First-principles data

* cubic CsPbBr3, -1.5% uniaxial strain along [110]: PET-OMAD-S (machine-learned potential) volume 40.4 Å^3/atom [measured: unstrained CsPbBr3 (Pm-3m): volume = 40.45 Å³/atom (diffraction)]